InScO3(11-20) surface (space group R3c), 10.8 Å film by DFT (PBEsol) -> ionization energy 6.63 eV
VTiO4 (space group Pmn21) by PBEsol+U -> net magnetic moment 0.17 μB/atom
TaLaSr2As4(100) surface (space group C2/m), 7.1 Å film by r2SCAN meta-GGA -> work function 1.87 eV
ordered Al0.25Ga0.75N (space group P3m1), neutral aluminum vacancy (V_Al), 32-atom cell by PBEsol0 (remark: doubtful: the moment doesn't fit the electron count, so bands are partly filled on this k-mesh) -> theoretical widest gap near the Fermi level 1.673 eV, theoretical gap between filled and empty levels 0.000 eV, net spin moment of the cell 1.5 μB, largest spin moment on one atom 0.598 μB; vs experimental value: Al0.25Ga0.75N (alloy, P63mc): band gap = 3.95 eV (film, 106 nm, 300 K, spectroscopic ellipsometry)
SnSSe (space group P21/m), nanosheet, 1 layer by HSE06 hybrid DFT -> theoretical smallest direct gap 1.699 eV
β-Si3N4 (space group P63/m), neutral N vacancy (site 2 of 2), 28-atom cell, Si-rich by DFT (PBEsol) -> formation energy 3.63 eV
ScSbSe2Te (space group R3m) by vdW-DF-cx -> theoretical smallest direct gap 1.210 eV
dhcp Pd(0001) surface, 6.8 Å film by optB88-vdW -> density of states within about 0.2 eV of the Fermi level 2.495 states/eV per atom
HfZrSi2 (space group Pmn21) by PET-OMAD-S (machine-learned potential) -> bulk modulus 140 GPa
ordered Cd0.5Hg0.5S0.5Se0.5 (space group P3m1) by DFT (PBE) (remark: doubtful: it includes the strain energy of another functional's geometry) -> formation energy -0.39 eV/atom
ordered In0.4Ga0.4Al0.2P(11-20) surface (space group R3m), 6.0 Å film by revPBE+D3(BJ) -> ionization energy 5.33 eV
AlInMgO4 (space group R3m), neutral antisite magnesium on the aluminum sublattice (Mg_Al), 28-atom cell, from the pure elements by r2SCAN meta-GGA (remark: doubtful: it includes the strain energy of another functional's geometry) -> formation energy 3.34 eV
cubic TiSrO3 (space group Pm-3m), bismuth substitutional on titanium (Bi_Ti), 1 in 8 by PBE+U (remark: doubtful) -> net spin moment of the cell 0.407 μB, largest spin moment on one atom 0.087 μB
Nb2C (space group P-3m1), sulfur substitutional on carbon (S_C), 11.1% S by DFT (PBE) -> lattice constant a 3.169 Å, lattice constant c 4.985 Å, mean distance from the doped site to its 6 nearest neighbours 2.337 Å, change in volume per atom 2.473 %
ordered In0.5Ga0.5S(100) surface (space group Pmn21), 3.8 Å film by DFT (PBEsol) -> ionization energy 5.69 eV
cubic BSb, neutral interstitial copper (Cu_i), 32-atom cell, B-rich by DFT (PBEsol) -> formation energy 2.54 eV